Crystal & Symmetry & System & Theory & Remark & Calculated band gap [eV] & lab value \\
\hline
TiMo$_3$Se$_2$Te$_6$ & P3m1 & +2% [1-100] uniaxial strain & HSE06 & - & 0.00 & - \\
AuIn$_3$Sb$_2$Te$_2$ & P-4m2 & - & HSE06 & - & 0.00 & - \\
Al$_5$As$_4$Sb & I-4 & -1.6% [001] uniaxial strain & DD-RSH-CAM & - & 1.86 & - \\
Ge$_2$TeSe$_6$ & C2/m & - & HSE06 & - & 0.00 & - \\
HgZnS2 & Pna21 & +2% biaxial strain in the (001) plane & PBEsol & - & 0.65 & - \\
InAlSe$_2$ & C2/c & - & GW (G0W0 from r2SCAN) & - & 1.29 & - \\
HfTiGe$_4$ & Amm2 & biaxially strained by +2.4% in the (001) plane, cell otherwise fixed & HISS+SOC & - & 0.00 & - \\
AgAuS & P21/m & -1% biaxial strain in the (100) plane & HSE06+D3(BJ) & - & 0.65 & - \\
Ti$_2$TaAl$_5$ & I4/mmm & - & HSE06 & - & 0.00 & - \\
gamma-TaNO & - & (100) in-plane biaxial strain of -2.4% & DD-r2SCANH & - & 3.72 & unstrained TaNO (C2/m): band gap = 2.03 eV (powder, optical) \\
CuAgSi$_2$N$_2$O$_2$ & Pm & - & RS-DDH & - & 2.71 & - \\
Sr$_5$MgO$_6$ & C2/m & biaxially strained by +3% in the (100) plane, cell otherwise fixed & HSE06 & - & 4.60 & - \\
3R-MoSSe & R3m & at 6 GPa & GFN1-xTB (tight binding) & doubtful: it relaxed to a cell whose proportions differ from the given one's by over 8% & 1.13 & MoSSe (P3m1): band gap = 1.96 eV (film, 1 layer, 13 K, scanning tunnelling spectroscopy) \\
Na$_2$SnO$_3$ & C2/c & - & PBEsol & - & 1.99 & - \\
chalcopyrite ZnGeAs2 & I-42d & +2.4% biaxial strain in the (001) plane & PBEsol & - & 0.00 & unstrained ZnGeAs2 (I-42d): band gap = 1.16 eV (thermal gap, extrapolated to 0 K, conductivity) \\
BaLa$_2$Ir & R3m & - & vdW-DF-cx & - & 0.00 & - \\